DFT results

Compound	Space group	Case	Theory	Atomic volume [A^3/atom]	experiment
VMnIrRh	Pmmm, orthorhombic	+3% biaxial strain in the (001) plane	LDA	12.9	-
Cu2CdSnSe4	Pmm2, orthorhombic	-	LDA	24.0	Cu2CdSnSe4 (I-42m): volume 24.26 Å³/atom (diffraction)
KNCO	R3m, rhombohedral	-	PET-OMat-S (machine-learned potential)	21.0	-
TiAu4	I4/m, tetragonal	-3% uniaxial strain along [110]	r2SCAN	16.9	-
Pt3AuPd2Cu6	I4mm, tetragonal	+1.5% biaxial strain in the (100) plane	r2SCAN	13.7	-
Ca3SiO	Imma, orthorhombic	+0.5% uniaxial strain along [010]	r2SCAN	21.0	unstrained Ca3SiO (Pnma): volume 20.98 Å³/atom (diffraction)
Li7SbO6	R3, rhombohedral	-	r2SCAN	9.1	volume 9.05 Å³/atom (diffraction)
Hf2TiS4Se2	Cm, monoclinic	+1% biaxial strain in the (001) plane	HSE06+D3	23.0	-
PbTiSe3	Pm-3m	-	TPSS	24.8	-
Ni2GeSi	P4/nmm, tetragonal	-	PBEsol	12.0	-
Hf5Mo4	P-3m1, trigonal	-	AM05	18.2	-
PbHg3STe3	R3m	-	LDA	33.6	-
TiVCSi	P-3m1, trigonal	-0.8% uniaxial strain along [0001]	HSE06	11.7	-
SBr3	Cm, monoclinic	-	r2SCAN+D3(BJ)	29.7	-
C	Fd-3m	-	LCBOP (force field)	5.7	volume 5.67 Å³/atom (293 K, diffraction)
Hf4Nb4Mo	I4/mmm, tetragonal	-	PET-OMat-S (machine-learned potential)	19.7	-